Computed values

With rVV10, we obtain for CaLaCuGa (F4̄3m, No. 216) an average DOS within approximately ±0.2 eV of the Fermi level of 0.717 states/eV per atom and an average vF of 4.231 10⁵ m/s. Calculations on YIn2Al (P4/mmm) with vdW-DF2 yield a formation energy of -0.3 eV/atom. With HSE06, we obtain for trirutile magnesium tantalate (-0.8% uniaxial strain along [110]) (remark: without LO-TO splitting) a highest phonon wavenumber at q = 0 (without LO–TO splitting) of 910 cm⁻¹. With HISS, we obtain for ZrTaMo₃ (Fmm2, No. 42) an average DOS within approximately ±0.4 eV of the Fermi level of 0.662 states/eV per atom. With HSE06, we obtain for ordered In₀.₅Ga₀.₅As₀.₂₅Sb₀.₂₅P₀.₅ (Pm, No. 6) (at 2 GPa) a calculated lowest direct bandgap of 0.776 eV. Calculations on YLi5F8 (I-4m2) with PBEsol yield a lowest zone-center optical phonon frequency (negative if imaginary) of 62.55 cm⁻¹, an average high-frequency dielectric constant of 2.229, an orientationally averaged refractive index in the long-wavelength limit of 1.493 and a linear birefringence (e-ray index minus o-ray index) of 0.001. With PBEsol, we obtain for Ba₂Cu₃S₅ (Cmmm, No. 65) a formation energy of -0.9 eV/atom. Calculations on CuAgIn₂Se₄ (I4̄, No. 82) with SevenNet-l3i5 (machine-learned potential) yield a V/N of 27 Å^3/atom. Calculations on Ta₃TiC₂ (P3̄m1, No. 164) with r²SCAN yield a V/N of 14 Å^3/atom. With HSE06, we obtain for KAcSnPbSe₄ (I4̄m2, No. 119) a volumetric mass density of 6.147 g/cc, an avg. NN distance rNN of 3.089 Å, an a-axis length of 6.247 Å, a length of lattice vector c of 12.57 Å, a mean separation ⟨d⟩ between lead and its 6 closest neighbors of 3.147 Å and a mean separation ⟨d⟩ between tin and its 6 closest neighbors of 3.114 Å. With r2SCAN+rVV10, we obtain for YZn₃Ru₂ (Cmmm, No. 65) a V/N of 16 Å^3/atom. With HSE06, we obtain for Ba₂MgRh (R3m, No. 160) a calculated band gap Eg of 0.0 eV. With RS-DDH, we obtain for KSrP (F4̄3m, No. 216) a calculated band gap Eg of 2.2 eV. With r²SCAN, we obtain for CdPtSn₂O₆ (Cmmm, No. 65) a longest O–neighbour distance in the first coordination sphere of 2.348 Å. Calculations on FeIn (P6/mmm, No. 191) with r²SCAN yield a magnetic moment of 1.2 μB per atom. With HSE06, we obtain for NbPO5 (P4/nmm) (+1.6% biaxial strain in the (100) plane, other dimensions held) a calculated lowest direct bandgap of 5.169 eV, a strain energy of 4.356 meV/atom and a mean in-plane stress σ∥ (positive = tensile) of 3.410 GPa. Calculations on Na2PbCl6 (P-3m1) with HSE06 (remark: without LO-TO splitting) yield a highest phonon wavenumber at q = 0 (without LO–TO splitting) of 285 cm⁻¹. Calculations on HfNb₃C₄ (Cmmm, No. 65) with PBEsol yield a Debye temperature from elastic constants of 700.8 K. Experimentally, Sr2CuO3 (Immm) has an optical gap of 1.5 eV (roughly, the absorption edge, at an unstated temperature). Calculations on distrontium cuprate (Sr₂CuO₃) (Immm, No. 71) with EV93 yield a calculated band gap Eg of 0.0 eV. With PET-MAD-S 1.6 (machine-learned potential), we obtain for ordered Mg₀.₅Cd₀.₅SiAs₂ (I4̄, No. 82) a Voigt–Reuss–Hill shear modulus of 32.50 GPa, a Young's modulus (Voigt–Reuss–Hill average) of 82.94 GPa, an elastic stiffness constant C11 of 96.80 GPa, an elastic stiffness constant C12 of 45.65 GPa, an elastic stiffness constant C13 of 48.97 GPa and an elastic stiffness constant C33 of 77.33 GPa. With mBEEF, we obtain for In₄P₃Bi (P4̄3m, No. 215) a V/N of 29 Å^3/atom. With PET-MAD-S 1.6+D3(BJ) (machine-learned potential), we obtain for ordered Na₂Se₀.₇₅S₀.₂₅ (Pm3̄m, No. 221) an orientation-averaged phonon thermal conductivity at 300 K of 4.383 W/m-K and an isotopically pure lattice thermal conductivity κ_pure at 300 K, averaged over x, y and z of 4.435 W/m-K. With r2SCAN+D3(BJ), we obtain for HfCl₂I₂ (P2/c, No. 13) a formation energy of -1.7 eV/atom. With r²SCAN, we obtain for LaSeO (Cmce) a calculated band gap Eg of 0.9 eV.